Calculated properties

At the DFT (r2SCAN) level, KIn5S8 in C2/m shows a formation energy from the elements of -0.88 eV per atom.
At the DD-RSH-CAM, as a correction to r2SCAN level, a (110)-oriented AgMg2GaS4 surface in I-42m, No. 121 shows a DD-RSH-CAM electron affinity of 3.35 eV and an ionisation energy of the most stable surface (DD-RSH-CAM) of 7.44 eV.
According to r2SCAN+rVV10, BaCuSn3 in I4mm, No. 107 has a ρ of 7.00 g/cm³, an atomisation energy per atom of 3.81 eV per atom and a N(E_F) of 0.244 per eV per atom.
According to r2SCAN+U, NbMo2O6 in P42nm has a ρ of 5.94 g/cm³ and an energy relative to competing phases of 11 meV per atom.
At the DFT (r2SCAN) level, Co5Si2B in I4/mcm, No. 140 shows an elongation of the Wulff shape of 1, a flatness of the Wulff construction of 1.14, a weighted surface energy γ̄ (Wulff shape) of 2.16 J/m^2, a formation energy of a 5 nm nanoparticle of -0.125 eV per atom, an equilibrium morphology sphericity of 0.97 and a relative area of the {001} form in the equilibrium morphology of 4.6 %.
At the hybrid DFT (HSE06) level, olivine-type Ca2GeO4 shows a calculated band gap of 5.46 eV.
At the DFT (r2SCAN) level, a (110)-oriented NdNiSb surface in F-43m, No. 216 (non-spin-polarized) shows a surface energy σ of 1.21 J/m^2.
At the DFT (r2SCAN) level, Ba3Ag4Cd4 in Immm, No. 71 shows a ρ of 6.94 g/cm³, an energy relative to competing phases of 17 meV per atom, an atomisation energy per atom of 2.28 eV per atom and a N(E_F) of 0.52 per eV per atom.
According to DFT (r2SCAN), a (01-12)-oriented K6PdSn2 surface in R-3m, No. 166 has a surface energy σ of 0.24 J/m^2.
According to DFT (r2SCAN), ε-Cu3Sb in Pmmn has a formation energy from the elements of 0.10 eV per atom. Measurements on Cu3Sb (phase not stated) find a formation enthalpy of -2.5 kcal/mol (298 K).
According to G0W0 with the Wannier-Mott model (from r2SCAN), MgGeAs2 in I-42d, No. 122 (remark: with the binding by the Wannier-Mott model) has a calculated E_g^opt (G0W0+BSE) of 1.76 eV and a lowest direct exciton energy (G0W0+BSE) of 1.76 eV.
According to DFT (r2SCAN), LiMg6In8RuF40 in P-1, No. 2 (remark: the magnetic order is undecided) has a magnetization M of 0.02 Bohr magnetons per atom.
At the hybrid DFT (HSE06) level, rhombohedral BiFeO3 in R3c shows a calculated band gap of 3.44 eV.
According to RPBE, the (011) surface of KAu4Sn6 in Fddd (remark: relaxed again to a volume 8% larger than its try's) has a H adsorption energy (RPBE) of 0.332 eV, a ΔE_CO* (RPBE) of -0.13 eV and a H adsorption energy minus CO adsorption energy (RPBE) of 0.46 eV.
According to DFT (r2SCAN), Ti6Pd7Al16 in Fm-3m has an average vacancy-set energy of 1.21 eV.
At the r2SCAN+rVV10 level, the (021) surface of InGa7N8 in Cm shows a surface energy σ of 1.96 J/m^2.
According to r2SCAN+rVV10, a (210)-oriented BaPtBi surface in Pnma, No. 62 has a surface energy σ of 0.69 J/m^2.
At the hybrid DFT (HSE06) level, Li2W2O7 in P-1, No. 2 shows a calculated smallest direct band-gap energy E_g,dir of 5.30 eV, a ρ of 5.98 g/cm³ and an energy relative to competing phases of 7 meV per atom. Measurements on it find a band gap of 4.03 eV (powder, UV-Vis diffuse reflectance).
According to RPBE, Ta5W5Mo2 in P4/mmm (slab: large) has a ΔE_CO* (RPBE) of -1.839 eV.
According to DFT (r2SCAN), Li_i in MnP-type NiSi in Pnma, No. 62 has a binding energy of an extra lithium atom to the host lattice of -1.55 eV, a voltage on addition of one Li atom of -1.55 V, an excess volume of the cell with one added Li atom over the pristine cell of 9.8 Å³ and a total magnetic moment of the cell with one extra Li atom relative to the pristine cell of 0.00 μ_B.
According to DFT (r2SCAN), the (101) surface of Sm2Pd5Cu5 in Cmmm has a surface energy σ of 1.42 J/m^2.
At the r2SCAN+rVV10 level, C4N6 in Cmce shows a formation energy from the elements of 0.68 eV per atom.
At the DFT (r2SCAN) level, MnCo5Al2 in P4/mmm, No. 123 shows an average vacancy-set energy of 1.57 eV.
According to DFT (r2SCAN), inverse Heusler Fe2CoSi in F-43m has a volume of 10.8 Å³ per atom.
At the DFT (LDA) level, W4Cr5 in I4/mmm, No. 139 shows a ρ of 14.09 g/cm³, an energy relative to competing phases of 109 meV per atom and a N(E_F) of 0.58 per eV per atom.
According to DFT (r2SCAN), V_O× in CaB2O4(I) (oxygen-rich environment) has a defect formation enthalpy ΔH_f of 5.75 eV.
According to DFT (r2SCAN), a (121)-oriented Ni7Ge4 surface in Imm2, No. 44 (non-spin-polarized) has a surface energy σ of 1.60 J/m^2.
According to DFT (r2SCAN), Pd3Ag in I4/mmm, No. 139 has a formation energy from the elements of -0.02 eV per atom.
According to DFT (r2SCAN), LaY15Pt16P16 in Fmm2, No. 42 has a formation energy from the elements of -1.52 eV per atom.
According to the study of adsorption in HSE06 (starting from r2SCAN's structures), the (100) surface of CaAl4O7 in C2/c has a H adsorption energy (HSE06) of 2.28 eV.
At the DFT (r2SCAN) level, a (110)-oriented CsCl-type TiFe surface (non-spin-polarized) shows a surface energy σ of 2.95 J/m^2.
According to hybrid DFT (HSE06), BiSnO2Cl in I4mm, No. 107 has a calculated smallest direct band-gap energy E_g,dir of 2.48 eV.